Simulation summary

1. 3R-TaS2 (space group R3m): r²SCAN, from the optical spectrum Drude plasma frequency 3.04 eV; vs lab value: TaS2 (P63/mmc): plasma energy = 2.98 eV (single crystal, in the basal plane, in-plane reflectivity)
2. V$_{4}$SiC$_{2}$ (space group Cmcm, no. 63): r²SCAN, from the optical spectrum Drude plasma frequency 2.62 eV
3. HfTaC2 (space group I41/amd): r²SCAN, from the optical spectrum Drude plasma frequency 6.14 eV
4. Ta$_{5}$Ge$_{3}$B (space group P6$_{3}$/mcm, no. 193): r²SCAN, from the optical spectrum Drude plasma frequency 3.72 eV
5. Sc$_{4}$C$_{2}$As (space group Cmcm, no. 63), wavelength: 633, thickness: 10: PBEsol, from the optical spectrum Drude plasma frequency 1.84 eV
6. BiThTe (space group P4/nmm): r²SCAN+rVV10, from the optical spectrum Drude plasma frequency 4.36 eV
7. W3Ni2N (space group P4132): r²SCAN, from the optical spectrum Drude plasma frequency 1.57 eV
8. Sc3Se3S (space group I4132): r²SCAN, from the optical spectrum Drude plasma frequency 2.74 eV